We ran r2SCAN+rVV10 on EuSnS2 (Pmc21, #26) and found that its volume per atom is 25 Å^3/atom.
When CeTa2B2 (Pmmn) (no spin) is calculated with DFT-PBE, the volume per atom is 14 Å^3/atom.
We ran DFT-r2SCAN on Sr2SbTe (C2/m, #12) and found that its volume per atom is 37 Å^3/atom.
When MgAlTa2N5 (Cm, #8) is calculated with DFT-r2SCAN, the volume per atom is 11 Å^3/atom.
When YCo3B2 (P6/mmm) is calculated with DFT-r2SCAN, the volume per atom is 11 Å^3/atom. Measurements on it find a volume of 11.11 Å³/atom (diffraction).
We ran DFT-r2SCAN on HfTiO4 (P21, #4) and found that its volume per atom is 10 Å^3/atom.
When Sn9Si16O30S20 (Cm, #8) is calculated with r2SCAN+rVV10, the volume per atom is 18 Å^3/atom.
When ErAgGe (P-62m, #189) is calculated with DFT-PBE, the volume per atom is 20 Å^3/atom. In the lab, ErAgGe (P-62m) shows a volume of 20.03 Å³/atom (diffraction).